According to LDA, Sc4AsPSe2 (No. 10) has a calculated Eg of 0.00 eV.
At the HSE level, the (001) facet of GaSb (No. 136) (film thickness 4.3 Å) shows a calculated Eg of 1.88 eV. Experimentally, bulk GaSb (zincblende, F-43m) has a band gap of 0.73 eV (300 K).
According to HSEsol, the (111) facet of CuSn2 (No. 225) (film thickness 7.4 Å) has a calculated Eg of 0.00 eV.
According to HSE, the (311) facet of Ag (film thickness 4.9 Å) has a calculated Eg of 0.00 eV. As measured, bulk Ag (Fm-3m) has a band gap of 0 eV (a metal, no gap).
At the GGA-PBEsol level, the (100) facet of ordered In0.8Ga0.2N (No. 44) (film thickness 6.9 Å) shows a calculated Eg of 0.72 eV. Measurements on In0.8Ga0.2N (alloy, P63mc) find a band gap of 0.98 eV (film, 10 K, photoluminescence).
At the HSE level, Mg2CdS2Se (No. 36) shows a calculated Eg of 3.38 eV.
According to HSE, LaAuZn2In (I-4m2) has a calculated Eg of 0.00 eV.
According to HSE, the (110) surface of MgZr4Zn (P4/mmm) (6.6 Å film) has a calculated Eg of 0.00 eV.
According to HSE06+D3(BJ), a 2D sheet of 2H-VSe2 (No. 194) (N = 2 layers) (remark: doubtful) has a calculated Eg of 0.57 eV.
According to HISS, the (001) facet of HfFe4Ge6 (No. 121) (film thickness 8.6 Å) has a calculated Eg of 0.63 eV.
According to HSE, the (11-20) facet of TiAuAl (No. 187) (film thickness 8.7 Å) has a calculated Eg of 0.00 eV.
At the r2SCAN+SOC level, ordered Cs0.5K0.5C (No. 62) shows a calculated Eg of 3.91 eV.
According to DD-r2SCANH+SOC, cubic perovskite AgTaO3 has a calculated Eg of 3.88 eV.
According to HSE, NaSr3PbB3N6 (No. 166) has a calculated Eg of 2.50 eV.
According to HSE, the (010) facet of Rb4Hg2O (No. 12) (film thickness 10.6 Å) has a calculated Eg of 0.00 eV.
At the r²SCAN level, the (010) facet of RuRh2Pt6 (No. 12) (film thickness 3.9 Å) shows a calculated Eg of 0.00 eV.